DFT results

Formula & Symmetry & Case & lab value & Method & Remark & Result \\
\hline
Sc2MnS4 (scandium manganese sulfide) & Fd-3m, #227 & - & ordered moment = 5.27 μB (cubic spinel, single crystal, for Mn, 1.38 K, single-crystal neutron diffraction refinement) & PW91 & - & highest spin magnetic moment among all atomic sites 4.187 μ_B \\
AgFeS2O8 & C2/m, #12 & - & - & r2SCAN meta-GGA & - & highest spin magnetic moment among all atomic sites 4.190 μ_B \\
Sr3TiRuO7 & I4mm & -1.5% biaxial strain in the (110) plane & - & DFT (PBEsol) & doubtful & highest spin magnetic moment among all atomic sites 0.180 μ_B \\
Mn2PVS6 & - & two-dimensional (2D) nanosheet & - & DFT (PBE) & - & highest spin magnetic moment among all atomic sites 3.981 μ_B \\
KMnS2 & C2/c & -0.8% uniaxial strain along [100] & - & DFT (PBEsol) & - & highest spin magnetic moment among all atomic sites 1.681 μ_B \\
rutile MnF2 & - & - & ordered moment = 5 μB (rutile, for Mn) & DFT (PBE) & - & highest spin magnetic moment among all atomic sites 4.534 μ_B \\
Mo2VReS8 & P-6m2 & +2% biaxial strain in the (0001) plane & - & HSE06 hybrid DFT & - & highest spin magnetic moment among all atomic sites 1.107 μ_B \\
Cs3Rb5MnO6 (cesium rubidium manganese oxide) & Cc, #9 & - & - & PBE+U & - & highest spin magnetic moment among all atomic sites 3.010 μ_B \\
HfTi2VO8 (hafnium titanium vanadium oxide) & Pmmm, #47 & +3.6% shear, axes [010] and [001] & - & r2SCAN meta-GGA & - & highest spin magnetic moment among all atomic sites 0.869 μ_B \\
intermetallic KEuPd5Zn5 & Cmm2, #35 & same cell size and shape as KEuPd5Cu5 & - & revPBE+U & - & highest spin magnetic moment among all atomic sites 6.899 μ_B \\
MoVS3Te & P3m1, #156 & +2.4% (0001) biaxial strain & - & PBE+D3(BJ) & - & highest spin magnetic moment among all atomic sites 0.609 μ_B; E_strain 13.70 meV atom⁻¹; half-trace of the in-plane stress tensor (compression negative) 4.953 GPa \\
intermetallic Zr2V3Au3 & P63/mcm, #193 & - & - & DFT (PBE) & - & highest spin magnetic moment among all atomic sites 0.000 μ_B \\
VIrO4 (vanadium iridium oxide) & I41md, #109 & - & - & r2SCAN meta-GGA & - & highest spin magnetic moment among all atomic sites 1.220 μ_B \\
intermetallic Lu2Co2In & P4/mbm, #127 & - & - & DFT (PBE) & - & highest spin magnetic moment among all atomic sites 0.540 μ_B \\
cubic perovskite KMnF3 & - & - & ordered moment = 5.1 μB (perovskite, for Mn, neutron diffraction) & DFT (PBEsol) & - & highest spin magnetic moment among all atomic sites 4.468 μ_B \\
BaCo2As4 & Fddd & - & - & DFT (PBE) & - & highest spin magnetic moment among all atomic sites 0.500 μ_B \\